[HSEsol] Ge4AsP3 (space group I4mm), at 3 GPa: volume = 17.3 Å3/atom
[PBEsol] PtBaN (space group P42/mmc) (remark: without LO-TO splitting): maximum zone-center phonon frequency (no LO-TO splitting) = 790 cm⁻¹
[PBEsol] HfTi5N6 (space group P-6m2): softest optical mode frequency at q = 0 (negative if unstable) = 80.51 cm⁻¹, phonon-limited basal-plane resistivity at 300 K = 29.12 uOhm cm, c-axis resistivity due to electron-phonon scattering at 300 K = 9.872 uOhm cm, λe-ph = 0.398, electron MFP at 300 K = 7.315 nm
[HSE12] Ca2MnTeO6 (space group Fm-3m) (remark: not the ground state; doubtful): directional harmonic mean hole mass ⟨1/mh*⟩⁻¹ = 0.800 m_0
[MACE-MPA-0 (machine-learned potential)] Mg3CdO4 (space group C2/m): volume = 10.7 Å3/atom
[rev-vdW-DF2] PdSrSi3 (space group I4mm): volume = 18.7 Å3/atom
[PBEsol] Cs2SCl4IBr (space group I4mm): polycrystalline transverse sound velocity = 1.280 km s⁻¹, θD^el = 134.5 K
[PBEsol] HfNbCAl (space group P63mc): formation energy per atom = -0.67 eV per atom
[PBEsol] KRbLiSb (space group F-43m) (remark: without LO-TO splitting): maximum zone-center phonon frequency (no LO-TO splitting) = 134 cm⁻¹
[PET-OMat-S (machine-learned potential)] ZnSn3Se4 (space group Amm2): volume = 27.5 Å3/atom
[r²SCAN] Sc2MgCAs (space group P4/mmm), cell parameters taken from MgSc2CSb (remark: without LO-TO splitting): maximum zone-center phonon frequency (no LO-TO splitting) = 584 cm⁻¹
[MACE-MPA-0+D3(BJ) (machine-learned potential)] Ga4Se5S (space group Cm): K0 = 37 GPa
[HSE06] Zr4GaN2S (space group P-6m2): formation energy per atom = -1.51 eV per atom
[BEEF-vdW] MgO (space group R3m): formation energy per atom = -2.74 eV per atom [measured: MgO (fcc, Fm-3m): formation enthalpy -143.84 kcal/mol, or -3.1188 eV/atom (298 K)]
[r²SCAN] ZnAuZrHf (space group P4mm): formation energy per atom = -0.36 eV per atom
[rMS-RPBEl] RhLa2Ge (space group Amm2): density of electronic states g(E) within roughly 0.2 eV on either side of the Fermi level = 0.865 states/eV per atom, mean Fermi speed = 2.813 10⁵ m/s
[r²SCAN] chalcopyrite SnCdAs2 (space group I-42d): C44 = 35.11 GPa, highest Γ-point phonon frequency of the simulation cell = 226.6 cm⁻¹, νH = 0.299, polycrystalline longitudinal sound velocity = 4.013 km s⁻¹, polycrystalline transverse sound velocity = 2.147 km s⁻¹, θD^el = 234.1 K [measured: transverse speed of sound 2.06 km/s, Debye temperature 234 K (chalcopyrite, calorimetric, 0 K value, low-temperature specific heat)]
[r²SCAN] orthorhombic AlAgO2, -3.6% biaxial (001) strain at constant perpendicular cell length (remark: without LO-TO splitting): maximum zone-center phonon frequency (no LO-TO splitting) = 931 cm⁻¹ [measured: unstrained AlAgO2 (3-layer polytype, R-3m): highest zone-centre phonon 711 cm⁻¹ (powder, Raman)]
[r²SCAN] Y3NO3 (space group R-3m) (remark: without LO-TO splitting): maximum zone-center phonon frequency (no LO-TO splitting) = 655 cm⁻¹
[TASK] Cd2MgBeTe4 (space group P-42m): directional harmonic mean hole mass ⟨1/mh*⟩⁻¹ = 0.396 m_0
[rVV10] AgCuB2O4 (space group C2): K0 = 69 GPa
[TASK] Al3InSbAs3 (space group Pm): CBM effective mass = 0.16 m_0
[PET-OMat-S (machine-learned potential)] AlHg2CuSe4 (space group I-42m): volume = 26.2 Å3/atom
[PBEsol] NiZrF6 (space group Fm-3m), +1.5% biaxial strain in the (001) plane: volume = 16.2 Å3/atom
[r²SCAN] Al5Ga2As2Sb5 (space group R3m): volume = 27.4 Å3/atom
[r²SCAN] Sr2ThS4 (space group Cmmm): CBM effective mass = 0.70 m_0
[r²SCAN] In2MgCl4 (space group C2/m): mean bond length at the In site for 7-fold coordination = 3.330 angstrom
[r²SCAN] BiRhSe (space group P213), cell parameters taken from RhSbSe (remark: without LO-TO splitting): maximum zone-center phonon frequency (no LO-TO splitting) = 245 cm⁻¹
[PBEsol+U] rhombohedral FeBiO3, -0.5% uniaxial strain parallel to [0001]: calculated band-gap energy = 2.49 eV
[PBEsol] Ta2NbAsP2 (space group Amm2): K0 = 201 GPa
[HISS] CdZnSi2P3As (space group P1): calculated band-gap energy = 2.29 eV
[r²SCAN] SnZrBa2O6 (space group Fm-3m), under 4 GPa pressure (remark: without LO-TO splitting): maximum zone-center phonon frequency (no LO-TO splitting) = 808 cm⁻¹